First-principles data

Crystal & Symmetry & Method & Remark & Calculated band gap [eV] & observed \\
\hline
C$_{20}$H$_{20}$CoN$_6$O$_{10}$ & P$\bar{1}$, no. 2 & r2SCAN+rVV10 & - & 0.75 & - \\
Mg$_2$Pt$_4$Si$_3$ & Cmce, no. 64 & hybrid DFT (HSE06) & - & 0.00 & - \\
Na$_2$MgRhF$_8$ & Cmmm, no. 65 & hybrid DFT (HSE06) & - & 2.26 & - \\
Cs4Bi2O5 & Cm & hybrid DFT (HSE06) & - & 3.93 & - \\
Ba$_6$Cu$_2$Sn$_7$ & C2/m, no. 12 & DFT (r2SCAN) & - & 0.00 & - \\
KTl2NdBr6 & R3 & hybrid DFT (HSE06) & 4f levels left out & 4.72 & - \\
anti-CdCl2-type Cs2O & R-3m & hybrid DFT (HSE06) & - & 2.27 & optical gap 1.65 eV (an indirect edge, at 4.2 K, by optical absorption) \\
Rh$_3$InSnS$_2$ & R$\bar{3}$m, no. 166 & hybrid DFT (HSE06) & - & 0.43 & - \\
lithium strontium orthosilicate & P3$_1$21, no. 152 & hybrid DFT (HSE06) & - & 6.47 & - \\
K2Mg(H2P2O7)2·2H2O & P-1 & hybrid DFT (HSE06) & - & 7.37 & - \\
SrAgAl$_4$ & Cmcm, no. 63 & DFT (r2SCAN) & - & 0.00 & - \\
KHC3O2 & P21/c & hybrid DFT (HSE06) & - & 2.75 & - \\
K$_3$GeTe$_3$ & C2/c, no. 15 & hybrid DFT (HSE06) & - & 1.95 & - \\
CsRbCuF4 & Cmcm & hybrid DFT (HSE06) & - & 3.72 & - \\
NiCoGeO$_4$ & P4$_1$22, no. 91 & r2SCAN+U & - & 2.57 & - \\
Ba2Rh3O9 & I23 & hybrid DFT (HSE06) & - & 0.00 & - \\